## SiSn (P63mc)
LDA results
arithmetic mean of the Voigt and Reuss shear moduli: 38.48 GPa
polycrystalline Young's modulus (Hill): 96.21 GPa
VRH Poisson's ratio: 0.250
calculated Vickers hardness (empirical relation): 5.811 GPa
speed of sound (longitudinal, polycrystalline): 5.026 km/s
polycrystalline transverse sound velocity: 2.901 km/s

## LiAlTe2 (R3m)
MACE-MPA-0 (machine-learned potential) results
arithmetic mean of the Voigt and Reuss shear moduli: 11.63 GPa
polycrystalline Young's modulus (Hill): 30.75 GPa
elastic constant C11: 45.80 GPa
elastic constant C12: 22.46 GPa
elastic constant C13: 17.00 GPa
elastic constant C33: 55.09 GPa

## RuPtNi2Al8 (C2)
PET-OMat-S (machine-learned potential) results
arithmetic mean of the Voigt and Reuss shear moduli: 46.29 GPa
polycrystalline Young's modulus (Hill): 118.3 GPa

## ThNi2P2 (P4/nmm)
SevenNet-l3i5 (machine-learned potential) results
arithmetic mean of the Voigt and Reuss shear moduli: 57.29 GPa
polycrystalline Young's modulus (Hill): 154.7 GPa
elastic constant C11: 247.4 GPa
elastic constant C12: 132.5 GPa
elastic constant C13: 136.1 GPa
elastic constant C33: 245.8 GPa

## WMoS2Te2 (P-6m2)
r2SCAN+rVV10 results
arithmetic mean of the Voigt and Reuss shear moduli: 33.02 GPa
polycrystalline Young's modulus (Hill): 81.09 GPa
elastic constant C11: 165.1 GPa
elastic constant C12: 54.84 GPa
elastic constant C13: 12.14 GPa
elastic constant C33: 50.14 GPa

## Ac2ZnSn (Fm-3m)
MACE-MPA-0 (machine-learned potential) results
arithmetic mean of the Voigt and Reuss shear moduli: 12.04 GPa
polycrystalline Young's modulus (Hill): 32.55 GPa
elastic constant C11: 46.82 GPa
elastic constant C12: 31.52 GPa
elastic constant C44: 16.32 GPa
VRH Poisson's ratio: 0.352

## CoIrNi2Si4 (Pm)
SevenNet-l3i5 (machine-learned potential) results
arithmetic mean of the Voigt and Reuss shear moduli: 44.74 GPa
polycrystalline Young's modulus (Hill): 124.0 GPa
VRH Poisson's ratio: 0.386
speed of sound (longitudinal, polycrystalline): 5.548 km/s
polycrystalline transverse sound velocity: 2.390 km/s
Debye temperature from elastic wave velocities: 344.2 K

## LiFePO4 (R-3)
PET-OMat-S (machine-learned potential) results
remark: not the ground state
arithmetic mean of the Voigt and Reuss shear moduli: 22.03 GPa
polycrystalline Young's modulus (Hill): 60.31 GPa
elastic constant C11: 147.4 GPa
elastic constant C12: 57.17 GPa
elastic constant C13: 41.68 GPa
elastic constant C33: 120.4 GPa

## RhCuAl2 (P4/mmm)
PET-OMAD-S (machine-learned potential) results
arithmetic mean of the Voigt and Reuss shear moduli: 64.07 GPa
polycrystalline Young's modulus (Hill): 168.7 GPa
elastic constant C11: 211.7 GPa
elastic constant C12: 117.9 GPa
elastic constant C13: 136.1 GPa
elastic constant C33: 178.0 GPa

## IrCuAl3 (P3m1)
PET-OMat-S (machine-learned potential) results
arithmetic mean of the Voigt and Reuss shear moduli: 72.97 GPa
polycrystalline Young's modulus (Hill): 184.7 GPa
elastic constant C11: 224.2 GPa
elastic constant C12: 93.30 GPa
elastic constant C13: 66.72 GPa
elastic constant C33: 284.1 GPa

## NiRu2Co (P-6m2)
MACE-MPA-0 (machine-learned potential) results
arithmetic mean of the Voigt and Reuss shear moduli: 124.0 GPa
polycrystalline Young's modulus (Hill): 319.5 GPa
elastic constant C11: 427.8 GPa
elastic constant C12: 186.1 GPa
elastic constant C13: 145.9 GPa
elastic constant C33: 448.0 GPa

## Co3Pt2Pd3 (P4mm)
EAM (force field) results
arithmetic mean of the Voigt and Reuss shear moduli: 64.08 GPa
polycrystalline Young's modulus (Hill): 175.8 GPa
elastic constant C11: 292.2 GPa
elastic constant C12: 203.5 GPa
elastic constant C13: 203.6 GPa
elastic constant C33: 254.1 GPa

## Pt2Fe3 (Immm)
MACE-MPA-0 (machine-learned potential) results
arithmetic mean of the Voigt and Reuss shear moduli: 68.93 GPa
polycrystalline Young's modulus (Hill): 186.0 GPa
VRH Poisson's ratio: 0.349
speed of sound (longitudinal, polycrystalline): 4.691 km/s
polycrystalline transverse sound velocity: 2.258 km/s
Debye temperature from elastic wave velocities: 315.8 K

## C7Si (P3m1)
r²SCAN results
arithmetic mean of the Voigt and Reuss shear moduli: 355.7 GPa
polycrystalline Young's modulus (Hill): 796.2 GPa
elastic constant C11: 832.9 GPa
elastic constant C12: 95.19 GPa
elastic constant C13: 65.52 GPa

## Ag2Cl (P-3m1)
PET-OMat-S (machine-learned potential) results
arithmetic mean of the Voigt and Reuss shear moduli: 9.56 GPa
polycrystalline Young's modulus (Hill): 27.03 GPa
elastic constant C11: 56.96 GPa
elastic constant C12: 37.44 GPa
elastic constant C13: 51.48 GPa
elastic constant C33: 120.8 GPa

## CdHg5Te6 (Pm)
Stillinger-Weber (force field) results
arithmetic mean of the Voigt and Reuss shear moduli: 15.27 GPa
polycrystalline Young's modulus (Hill): 40.91 GPa
VRH Poisson's ratio: 0.339
speed of sound (longitudinal, polycrystalline): 2.852 km/s
polycrystalline transverse sound velocity: 1.407 km/s
Debye temperature from elastic wave velocities: 145.5 K

## Ba2AlNbO6 (P4/mmm), in the Ba2FeNbO6 lattice
PET-OMat-S (machine-learned potential) results
arithmetic mean of the Voigt and Reuss shear moduli: 81.30 GPa
polycrystalline Young's modulus (Hill): 197.9 GPa
elastic constant C11: 240.5 GPa
elastic constant C12: 77.97 GPa
elastic constant C13: 81.91 GPa
elastic constant C33: 130.0 GPa

## Sn (P63/mmc)
GFN1-xTB (tight binding) results
arithmetic mean of the Voigt and Reuss shear moduli: 18.94 GPa
polycrystalline Young's modulus (Hill): 51.25 GPa
elastic constant C11: 84.40 GPa
elastic constant C12: 46.57 GPa
elastic constant C13: 42.86 GPa
elastic constant C33: 90.27 GPa
experiment: Sn (I41/amd): Young's modulus 50 GPa; Sn (tetragonal, I41/amd): shear modulus 18 GPa (298 K)

## Mg3SSe2 (I-4m2)
SevenNet-0 (machine-learned potential) results
arithmetic mean of the Voigt and Reuss shear moduli: 17.96 GPa
polycrystalline Young's modulus (Hill): 47.94 GPa
elastic constant C11: 77.31 GPa
elastic constant C12: 24.45 GPa
elastic constant C13: 41.35 GPa
elastic constant C33: 66.39 GPa

## MgCdZn2O4 (P3m1), ordered, space group P3m1, 30% unlike pairs
MACE-MPA-0 (machine-learned potential) results
arithmetic mean of the Voigt and Reuss shear moduli: 31.65 GPa
polycrystalline Young's modulus (Hill): 86.44 GPa
elastic constant C11: 149.6 GPa
elastic constant C12: 84.43 GPa
elastic constant C13: 80.32 GPa
elastic constant C33: 178.3 GPa

## marcasite-type OsAs2
GGA-PBE results
arithmetic mean of the Voigt and Reuss shear moduli: 119.2 GPa
polycrystalline Young's modulus (Hill): 288.2 GPa
VRH Poisson's ratio: 0.209
speed of sound (longitudinal, polycrystalline): 5.472 km/s
polycrystalline transverse sound velocity: 3.318 km/s

## Fe2Co3Ni3 (P-4m2)
MEAM (force field) results
arithmetic mean of the Voigt and Reuss shear moduli: 84.11 GPa
polycrystalline Young's modulus (Hill): 221.3 GPa
elastic constant C11: 280.0 GPa
elastic constant C12: 163.7 GPa
elastic constant C13: 158.8 GPa
elastic constant C33: 278.9 GPa

## wurtzite AlP (P63mc)
PET-OMAD-S (machine-learned potential) results
arithmetic mean of the Voigt and Reuss shear moduli: 40.24 GPa
polycrystalline Young's modulus (Hill): 103.8 GPa
elastic constant C11: 140.9 GPa
elastic constant C12: 60.20 GPa
elastic constant C13: 44.19 GPa
elastic constant C33: 161.5 GPa

## Hf2GeSn (R3m)
PET-OMat-S (machine-learned potential) results
arithmetic mean of the Voigt and Reuss shear moduli: 18.82 GPa
polycrystalline Young's modulus (Hill): 52.54 GPa
elastic constant C11: 90.09 GPa
elastic constant C12: 72.85 GPa
elastic constant C13: 78.19 GPa
elastic constant C33: 146.4 GPa

## SrCa3Zn2P4 (Amm2)
PET-MAD-S 1.6 (machine-learned potential) results
arithmetic mean of the Voigt and Reuss shear moduli: 16.62 GPa
polycrystalline Young's modulus (Hill): 44.03 GPa
VRH Poisson's ratio: 0.324
speed of sound (longitudinal, polycrystalline): 4.724 km/s
polycrystalline transverse sound velocity: 2.408 km/s
Debye temperature from elastic wave velocities: 268.5 K

## Ru2PtCuAl2 (P4/mmm)
SevenNet-0 (machine-learned potential) results
arithmetic mean of the Voigt and Reuss shear moduli: 42.51 GPa
polycrystalline Young's modulus (Hill): 117.8 GPa
elastic constant C11: 193.0 GPa
elastic constant C12: 161.7 GPa
elastic constant C13: 157.8 GPa
elastic constant C33: 210.3 GPa

## SC16 AlAs
GGA-PBEsol results
arithmetic mean of the Voigt and Reuss shear moduli: 42.04 GPa
polycrystalline Young's modulus (Hill): 105.5 GPa
elastic constant C11: 124.6 GPa
elastic constant C12: 45.28 GPa
elastic constant C44: 43.70 GPa
experiment: AlAs (F-43m): shear modulus 44 GPa, Young's modulus 116 GPa

## TiSiC2 (P63mc)
MACE-MPA-0 (machine-learned potential) results
arithmetic mean of the Voigt and Reuss shear moduli: 56.95 GPa
polycrystalline Young's modulus (Hill): 149.9 GPa
elastic constant C11: 293.1 GPa
elastic constant C12: 134.8 GPa
elastic constant C13: 113.8 GPa
elastic constant C33: 113.3 GPa

## Al4P2AsSb (R3m)
GFN1-xTB (tight binding) results
arithmetic mean of the Voigt and Reuss shear moduli: 16.70 GPa
polycrystalline Young's modulus (Hill): 46.38 GPa
elastic constant C11: 108.3 GPa
elastic constant C12: 60.21 GPa
elastic constant C13: 39.95 GPa
elastic constant C33: 127.8 GPa

## ordered Ge2.5Sn0.5N4 (Pm)
PET-OMat-S (machine-learned potential) results
arithmetic mean of the Voigt and Reuss shear moduli: 66.65 GPa
polycrystalline Young's modulus (Hill): 173.2 GPa

## HfTi2CN2 (I4mm)
MACE-MPA-0 (machine-learned potential) results
arithmetic mean of the Voigt and Reuss shear moduli: 178.7 GPa
polycrystalline Young's modulus (Hill): 441.3 GPa
elastic constant C11: 525.1 GPa
elastic constant C12: 178.4 GPa
elastic constant C13: 144.7 GPa
elastic constant C33: 511.2 GPa

## Li3As (Fm-3m)
GGA-PBEsol results
arithmetic mean of the Voigt and Reuss shear moduli: 35.07 GPa
polycrystalline Young's modulus (Hill): 81.80 GPa
elastic constant C11: 61.17 GPa
elastic constant C12: 30.68 GPa
elastic constant C44: 60.63 GPa